DFT results

ZnTa2O6 (space group P42/mnm)
functional: PBE+D3
formation energy per atom: -2.5 eV atom⁻¹

hexagonal Laves phase ScOs2
functional: PBE+D3
formation energy per atom: -0.4 eV atom⁻¹

orthorhombic aluminium tungstate
functional: r2SCAN0
formation energy per atom: -2.6 eV atom⁻¹

SrCrO4 (space group P21/c)
functional: LDA
formation energy per atom: -2.7 eV atom⁻¹
observed: formation enthalpy -1435 kJ/mol (monoclinic)

GGG garnet
functional: PBE+D3
formation energy per atom: -2.6 eV atom⁻¹

LiCrGe2O6 (space group #14)
functional: optB88-vdW
formation energy per atom: -2.0 eV atom⁻¹

cubic strontium dichloride
functional: r2SCAN+rVV10
formation energy per atom: -2.9 eV atom⁻¹
observed: formation enthalpy -828 kJ/mol (standard enthalpy, from Born-Haber cycle data)

cubic Heusler Ni2MnGa
functional: PBE+D3
formation energy per atom: -0.3 eV atom⁻¹
observed: formation enthalpy -119 kJ/mol, or -0.309 eV per atom (give or take 0.04, by high-temperature direct reaction calorimetry)

BaTm2ZnO5 (space group Pnma)
functional: BLYP
formation energy per atom: -3.0 eV atom⁻¹

chalcopyrite CuGaS2 (space group I-42d)
functional: r2SCANh
formation energy per atom: -0.8 eV atom⁻¹

orthorhombic silver metaniobate (space group #57)
functional: SCAN
formation energy per atom: -2.1 eV atom⁻¹

strontium dioxide (space group #139)
functional: MS2
formation energy per atom: -2.0 eV atom⁻¹
observed: formation enthalpy -153.2 kcal/mol, or -2.214 eV/atom (tetragonal, 298 K)

xenotime ytterbium(III) phosphate
functional: HSE06, corrected for spin-orbit coupling
formation energy per atom: -3.0 eV atom⁻¹
observed: formation enthalpy -1937 kJ/mol (powder, 298 K, oxide-melt drop solution calorimetry)

TaPt3 (space group #11)
functional: r2SCAN+rVV10, corrected for spin-orbit coupling
formation energy per atom: -0.8 eV atom⁻¹

Cr7C3 (space group Pnma)
functional: r2SCAN
formation energy per atom: 0.1 eV atom⁻¹
observed: formation enthalpy -149.2 kJ/mol (298 K, adiabatic oxygen combustion calorimetry)

zinc manganese oxide (space group #141)
functional: r2SCAN+D3
formation energy per atom: -2.0 eV atom⁻¹
observed: formation enthalpy -1337 kJ/mol (hetaerolite, 298.15 K)

K3Ta2AsS11 (space group #9)
functional: vdW-DF3-opt2
formation energy per atom: -0.9 eV atom⁻¹

D019 Mn3Ge
functional: B3LYP
formation energy per atom: 0.0 eV atom⁻¹

hexagonal tungsten monocarbide (space group #187)
functional: PBEsol
formation energy per atom: -0.2 eV atom⁻¹
observed: formation enthalpy -40.2 kJ/mol, or -0.208 eV/atom (298 K)

ferroelectric tin hexathiohypodiphosphate
functional: vdW-DF-cx
formation energy per atom: -0.4 eV atom⁻¹

cubic lutetium sesquioxide
functional: r2SCAN0
formation energy per atom: -3.9 eV atom⁻¹
observed: formation enthalpy -3.9 eV/atom

CeCoIn5 (space group #123)
functional: r2SCAN+rVV10
formation energy per atom: -0.3 eV atom⁻¹

RbTi2(PO4)3 (space group #167)
functional: PBE
formation energy per atom: -2.6 eV atom⁻¹

C14 HfAl2
functional: PBE+D3
formation energy per atom: -0.5 eV atom⁻¹

β-gallium monosulfide
functional: PBEsol
formation energy per atom: -0.7 eV atom⁻¹
observed: formation enthalpy -46.4 kcal/mol, or -1.01 eV/atom (298 K, combustion calorimetry)

chalcopyrite copper aluminium ditelluride
functional: r2SCAN
formation energy per atom: -0.4 eV atom⁻¹

Be4Si2O7(OH)2 (space group Cmc21)
functional: vdW-DF-cx
formation energy per atom: -2.5 eV atom⁻¹

A15 Zr3Au
functional: PBE+D3
formation energy per atom: -0.4 eV atom⁻¹

cubic perovskite barium iridium trioxide
functional: r2SCAN+D4
formation energy per atom: -1.7 eV atom⁻¹

D019 yttrium trialuminide (space group #194)
functional: PBE+D3
formation energy per atom: -0.4 eV atom⁻¹
observed: formation enthalpy -185.6 kJ/mol, or -0.4809 eV/atom (Calvet calorimetry)

wurtzite zinc monosulfide
functional: revPBE+D3
formation energy per atom: -0.8 eV atom⁻¹
observed: ZnS (sphalerite, F-43m): formation enthalpy -206 kJ/mol (298 K)

CsDyZnTe3 (space group #63)
functional: revTPSS
formation energy per atom: -1.1 eV atom⁻¹